trigonal Mn$_2$TiO$_6$ (No. 162), temperature: 300 / Boltzmann equation in PET-OMat, on a structure that the potential relaxed and DFT didn't (remark: without scattering by spins) / Tr(κ$_L$)/3 at 300 K (BTE, ML interatomic potential) 9.17 W/m-K / κ$_L$ along the highest-κ$_L$ direction (BTE, MLIP, 300 K) 9.89 W/m-K / smallest eigenvalue of κ$_{lat}$ (ML potential, phonon BTE, T = 300 K) 7.72 W/m-K / MLIP-based Boltzmann-transport lattice thermal conductivity anisotropy (highest/lowest direction) at 300 K 1.28 / isotropic average of κ$_l$ at 300 K in the absence of isotopic disorder (MLFF-based Boltzmann transport calculation) 9.21 W/m-K / aa component of the lattice thermal conductivity tensor at 300 K (phonon Boltzmann equation, ML interatomic potential) 9.89 W/m-K
monoclinic ScGaO$_3$ (No. 12), temperature: 300 / Boltzmann equation in PET-MAD, on a structure that the potential relaxed and DFT didn't / Tr(κ$_L$)/3 at 300 K (BTE, ML interatomic potential) 20.15 W/m-K / κ$_L$ along the highest-κ$_L$ direction (BTE, MLIP, 300 K) 28.57 W/m-K / smallest eigenvalue of κ$_{lat}$ (ML potential, phonon BTE, T = 300 K) 14.62 W/m-K / MLIP-based Boltzmann-transport lattice thermal conductivity anisotropy (highest/lowest direction) at 300 K 1.95 / isotropic average of κ$_l$ at 300 K in the absence of isotopic disorder (MLFF-based Boltzmann transport calculation) 20.34 W/m-K / mean relative phonon linewidth at 300 K (BTE, machine-learning potential) 1.06 %
cubic Si$_3$N$_4$ (No. 227), temperature: 300 / Boltzmann equation in PET-MAD, on a structure that the potential relaxed and DFT didn't / Tr(κ$_L$)/3 at 300 K (BTE, ML interatomic potential) 105.99 W/m-K / κ$_L$ along the highest-κ$_L$ direction (BTE, MLIP, 300 K) 105.99 W/m-K / smallest eigenvalue of κ$_{lat}$ (ML potential, phonon BTE, T = 300 K) 105.99 W/m-K / MLIP-based Boltzmann-transport lattice thermal conductivity anisotropy (highest/lowest direction) at 300 K 1.00 / isotropic average of κ$_l$ at 300 K in the absence of isotopic disorder (MLFF-based Boltzmann transport calculation) 109.05 W/m-K / mean relative phonon linewidth at 300 K (BTE, machine-learning potential) 0.32 % [expt.: Si3N4 (phase not stated): thermal conductivity 19 W/(m K) (293 K, crystalline)]
tetragonal AgCdAlTe$_3$ (No. 122), temperature: 300 / Boltzmann equation in PET-MAD, on a structure that the potential relaxed and DFT didn't / Tr(κ$_L$)/3 at 300 K (BTE, ML interatomic potential) 1.97 W/m-K / isotropic average of κ$_l$ at 300 K in the absence of isotopic disorder (MLFF-based Boltzmann transport calculation) 1.98 W/m-K / mean relative phonon linewidth at 300 K (BTE, machine-learning potential) 2.24 % / off-diagonal share of the lattice thermal conductivity at 300 K in an MLIP-based BTE calculation 7.12 % / Γ$_{4ph}$/Γ$_{total}$ of heat-carrying modes (300 K, BTE, ML potential) 16.9 % / mean free path above which phonons carry half of the heat at 300 K (Boltzmann transport, machine-learned potential) 79.8 nm
rhombohedral PbHf(BO$_3$)$_2$ (No. 148), temperature: 300 / Boltzmann equation in PET-MAD, on a structure that the potential relaxed and DFT didn't / Tr(κ$_L$)/3 at 300 K (BTE, ML interatomic potential) 2.58 W/m-K / κ$_L$ along the highest-κ$_L$ direction (BTE, MLIP, 300 K) 2.80 W/m-K / smallest eigenvalue of κ$_{lat}$ (ML potential, phonon BTE, T = 300 K) 2.14 W/m-K / MLIP-based Boltzmann-transport lattice thermal conductivity anisotropy (highest/lowest direction) at 300 K 1.31 / isotropic average of κ$_l$ at 300 K in the absence of isotopic disorder (MLFF-based Boltzmann transport calculation) 2.61 W/m-K / mean relative phonon linewidth at 300 K (BTE, machine-learning potential) 2.97 %
chalcopyrite CdSnAs$_2$ (No. 122), temperature: 300 / Boltzmann equation in PET-MAD, on a structure that the potential relaxed and DFT didn't (remark: without scattering by electrons) / Tr(κ$_L$)/3 at 300 K (BTE, ML interatomic potential) 10.05 W/m-K / κ$_L$ along the highest-κ$_L$ direction (BTE, MLIP, 300 K) 10.07 W/m-K / smallest eigenvalue of κ$_{lat}$ (ML potential, phonon BTE, T = 300 K) 10.04 W/m-K / MLIP-based Boltzmann-transport lattice thermal conductivity anisotropy (highest/lowest direction) at 300 K 1.00 / isotropic average of κ$_l$ at 300 K in the absence of isotopic disorder (MLFF-based Boltzmann transport calculation) 10.20 W/m-K / aa component of the lattice thermal conductivity tensor at 300 K (phonon Boltzmann equation, ML interatomic potential) 10.04 W/m-K [expt.: thermal conductivity 4 W/(m K) (298 K), thermal conductivity 7.5 W/(m K) (polycrystal, 300 K)]
Mg2GaCr3S8 (R-3m), temperature: 300 / Boltzmann equation in PET-OMat, on a structure that the potential relaxed and DFT didn't (remark: without scattering by spins) / Tr(κ$_L$)/3 at 300 K (BTE, ML interatomic potential) 7.99 W/m-K / κ$_L$ along the highest-κ$_L$ direction (BTE, MLIP, 300 K) 8.38 W/m-K / smallest eigenvalue of κ$_{lat}$ (ML potential, phonon BTE, T = 300 K) 7.79 W/m-K / MLIP-based Boltzmann-transport lattice thermal conductivity anisotropy (highest/lowest direction) at 300 K 1.08 / isotropic average of κ$_l$ at 300 K in the absence of isotopic disorder (MLFF-based Boltzmann transport calculation) 8.07 W/m-K / aa component of the lattice thermal conductivity tensor at 300 K (phonon Boltzmann equation, ML interatomic potential) 7.79 W/m-K
orthorhombic CdGa$_3$As$_3$Se (No. 25), temperature: 300, grain: 20 / Boltzmann equation in PET-MAD, on a structure that the potential relaxed and DFT didn't / Tr(κ$_L$)/3 at 300 K (BTE, ML interatomic potential) 6.76 W/m-K / κ$_L$ along the highest-κ$_L$ direction (BTE, MLIP, 300 K) 8.48 W/m-K / smallest eigenvalue of κ$_{lat}$ (ML potential, phonon BTE, T = 300 K) 4.14 W/m-K / MLIP-based Boltzmann-transport lattice thermal conductivity anisotropy (highest/lowest direction) at 300 K 2.05 / isotropic average of κ$_l$ at 300 K in the absence of isotopic disorder (MLFF-based Boltzmann transport calculation) 6.85 W/m-K / mean relative phonon linewidth at 300 K (BTE, machine-learning potential) 1.22 %